Simulation summary

Task: estimate the PBEsol result for rhombohedral sodium tetrachloroindate (space group R-3m, No. 166).
Answer: formation energy per atom -1.22 eV atom⁻¹

Task: estimate the PBE result for orthorhombic Mg2YB6 (space group Cmmm, No. 65).
Answer: formation energy per atom -0.28 eV atom⁻¹

Q: What does r2SCAN give for cobalt aluminate spinel (-3.6% uniaxial strain along [110]) (remark: doubtful)?
A: The CBM effective mass is 3.96 mₑ.

Q: What does PBEsol give for tetragonal ordered Ge0.5Si0.5O2 (space group P-4m2, No. 115) (at 5 GPa)?
A: The D_calc is 4.541 g/cm³ and the average nearest-neighbor distance is 1.710 Å.

Q: What does PBEsol give for trigonal PtCuAl (space group P3m1, No. 156) (on the lattice of CoCuAl)?
A: The average nearest-neighbor distance is 2.447 Å and the mean Pt-site bond distance (CN = 12) is 2.595 Å.

Task: estimate the r2SCAN result for tetragonal ZnSnO2 (space group P4/nmm, No. 129) (remark: doubtful: it includes the strain energy of another functional's geometry).
Answer: formation energy per atom -1.33 eV atom⁻¹

Q: What does PBE give for monoclinic MgHfSi2O7 (space group C2, No. 5) (-2.4% biaxial strain in the (010) plane) (remark: doubtful)?
A: The harmonic average of the effective mass of holes over crystal directions is 2.721 mₑ.

Q: What does r2SCAN give for hexagonal perovskite rubidium nickel chloride (-0.75% biaxial strain in the (0001) plane)?
A: The magnetic moment per atom is 0.40 μ_B/atom.

Q: What does revPBE give for Nb2CN (space group P4/mmm)?
A: The DOS near E_F (about ±0.2 eV) is 0.416 states/eV per atom and the mean carrier speed at the Fermi energy is 8.312 10⁵ m/s.

Task: estimate the r2SCAN result for VSeO4 (space group P21/c) (no spin).
Answer: b 10.08 Å, c-axis lattice parameter 7.748 Å, D_calc 4.233 g/cm³ and average nearest-neighbor distance 1.682 Å
Experimentally, VSeO4 (P21/c) has a = 4.017, b = 9.788, c = 8.001 Å (on the paper's own axes).

Task: estimate the GFN1-xTB (tight binding) result for orthorhombic Pb3CdSeTe3 (space group Amm2, No. 38).
Answer: bulk modulus B_0 74 GPa

Q: What does LDA give for orthorhombic ordered PbS0.25Se0.75 (space group Imma, No. 74)?
A: The formation energy per atom is -0.58 eV atom⁻¹.